crystal & space group & case & theory & remark & result & experiment \\
\hline
Na4CuSc2In3ZrS12 & C2/m, #12 & - & hybrid DFT (HSE06) & - & computed Eg 1.45 eV & - \\
Zr3TaC4 & C2/m, #12 & - & DFT (r2SCAN) & - & atomic volume 12.5 A^3/atom & - \\
Ir2Ga & P4/mmm, #123 & - & DFT (r2SCAN) & - & magnetic moment per atom 0.00 μB per atom & - \\
MnGa2 & P-1 & (110) surface & DFT (r2SCAN) & - & γ_surf 0.96 J/m² & - \\
Dy(CN2)F & Cmcm, #63 & - & hybrid DFT (HSE06) & 4f levels left out & computed Eg 4.08 eV & - \\
CaYSc4O8 & Pmn21, #31 & - & DFT (r2SCAN) & - & atomic volume 11.7 A^3/atom & - \\
La3WO7 & P21/m & - & r2SCAN+U & - & crystallographic density Dx 7.24 g/cc; energy relative to competing phases 10 meV/atom & - \\
Sr2Bi2Se5 & P-3m1 & - & r2SCAN+rVV10 & - & atomic volume 29.7 A^3/atom & - \\
Ac2Te3 & Pnma, #62 & - & r2SCAN+rVV10 & - & atomic volume 37.5 A^3/atom & - \\
Y2Pt3Ga3 & Im-3m & - & DFT (r2SCAN) & - & crystallographic density Dx 10.18 g/cc; energy relative to competing phases 161 meV/atom; cohesive energy 5.18 eV per atom; DOS at the Fermi level 0.41 per eV per atom & - \\
Fe6Ru7Ga & R-3 & - & DFT (r2SCAN) & - & modulus of rigidity (G) 115 GPa; elastic modulus 296 GPa & - \\
Li2Cu2SiTe4 & Pnma & interstitial H & r2SCAN, against HSE06's band edges & - & EC − ED 0.91 eV; acceptor level above the VBM 0.37 eV; trap depth of the deepest defect level, relative to the nearest band edge 0.37 eV; ΔE_form(H_i, q = +1) at the VBM 1.28 eV & - \\
Mg2SnSiP4 & I-4, #82 & - & hybrid DFT (HSE06) & - & atomic volume 22.8 A^3/atom & - \\
Mg11Cd6Zn12GeSe30 & P1, #1 & - & HSEsol & - & magnetic moment per atom 0.00 μB per atom & - \\
RbSr2IO6 & R-3, #148 & - & DFT (r2SCAN) & - & hydrogenic donor binding energy 158.92 meV; effective Bohr radius of a hydrogenic donor 5.6 Å; static permittivity εs in the screened Coulomb potential of a point charge 8.8 & - \\
Ta3In2C2 & P-3m1, #164 & - & DFT (r2SCAN) & - & atomic volume 15.6 A^3/atom & - \\
RbCa2Mo2ReO12 & C2/c, #15 & - & DFT (r2SCAN) & - & atomic volume 14.5 A^3/atom & - \\
MgZr4O9(1 0 0) surface & C2/m, #12 & - & DFT (r2SCAN) & - & γ_surf 1.04 J/m² & - \\
TlPd2O4(1 1 0) surface & I41/a, #88 & - & DFT (r2SCAN) & - & γ_surf 1.29 J/m² & - \\
LiGaO2 & I-42d, #122 & - & r2SCAN, at 300 K with vibrations & - & r2SCAN volume at 300 K including vibrational effects 10.89 A^3/atom & LiGaO2 (Pna21): volume 10.75 Å³/atom (diffraction) \\
ZrOSe & P213, #198 & - & r2SCAN+rVV10 & - & crystallographic density Dx 6.25 g/cc; energy relative to competing phases 15 meV/atom; cohesive energy 6.51 eV per atom & - \\
MnFeIr2 & Cmcm & - & DFT (r2SCAN) & - & atomic volume 13.5 A^3/atom & - \\
NaLuPt6Au2B2 & P6/mmm, #191 & - & DFT (r2SCAN) & - & formation energy from the elements -0.62 eV per atom & - \\
RbNaLiAlAs2 & Pbcm, #57 & - & HSE06+D3 & - & magnetic moment per atom 0.00 μB per atom & - \\